Calculated properties

Calculations on CaSnF6 (Fm-3m) with r²SCAN yield an average volume per atom of 19 Å3/atom. In the lab, Ni2Si (P63/mmc) shows a volume of 10.22 Å³/atom (diffraction). Calculations on dinickel silicide (Ni2Si) (Pmmn) with r²SCAN+rVV10 yield an average volume per atom of 11 Å3/atom. With r²SCAN, we obtain for ZrAuNi4 (F-43m) an average volume per atom of 13 Å3/atom. With r²SCAN, we obtain for BaSrCo4O6 (C2/m) an average volume per atom of 14 Å3/atom. Calculations on ScAlN2 (Pmc21) with GGA-PBEsol yield an average volume per atom of 12 Å3/atom. Calculations on Ba3In2O5Se (P4/mmm) with GGA-PBEsol yield an average volume per atom of 19 Å3/atom. With r²SCAN, we obtain for Pb5SnSeS5 (Pm) an average volume per atom of 27 Å3/atom. With GGA-PBEsol, we obtain for Ca3Hf2TiIr3Ga3 (Imm2) an average volume per atom of 17 Å3/atom. Calculations on Cs2LaRuO6 (I4/mmm) with GGA-PBEsol yield an average volume per atom of 16 Å3/atom. Calculations on TaZn3 (P63/mmc) with GGA-PBEsol yield an average volume per atom of 14 Å3/atom. Calculations on vanadium tetraphosphide (VP4) (C2/c) with GGA-PBEsol yield an average volume per atom of 15 Å3/atom. When CuNb2O6 (Pbcn) is measured, the volume is 11.26 Å³/atom (diffraction). Calculations on CuNb2O6 (P-1) with HSE (remark: not the ground state) yield an average volume per atom of 12 Å3/atom. Calculations on Ti2W2Ru6CoNi5 (I-42m) with r²SCAN yield an average volume per atom of 13 Å3/atom. With MACE-MPA-0 (machine-learned potential), we obtain for RbNaTlBi (R3m) an average volume per atom of 42 Å3/atom. Calculations on BaScAu (P4/nmm) with GGA-PBEsol yield an average volume per atom of 29 Å3/atom. Calculations on Al4SbTe3 (I4/mmm) with r²SCAN yield an average volume per atom of 24 Å3/atom. Experiment gives Cs2AgVS4 (Fddd) a volume of 30.87 Å³/atom (diffraction). With HSE, we obtain for Cs2AgVS4 (Fddd) an average volume per atom of 32 Å3/atom. With r²SCAN, we obtain for ZrRhAg2 (I4/mmm) an average volume per atom of 17 Å3/atom. With r²SCAN+SOC, we obtain for Rh6Al2B (Fm-3m) an average volume per atom of 13 Å3/atom. Calculations on Sr2ZnPAs (P21/m) with r²SCAN+rVV10 yield an average volume per atom of 27 Å3/atom. As measured, Ca2BiAsO6 (Cmc21) has a volume of 14.75 Å³/atom (diffraction). Calculations on Ca2BiAsO6 (Cmc21) with GGA-PBEsol yield an average volume per atom of 15 Å3/atom. With GGA-PBEsol, we obtain for Ca2PF (Pmmn) an average volume per atom of 21 Å3/atom. With GGA-PBEsol, we obtain for Sr2Rh3Sb4 (Fmmm) an average volume per atom of 23 Å3/atom. Calculations on hafnium tritelluride (HfTe3) (P21/m) with rVV10 yield an average volume per atom of 30 Å3/atom.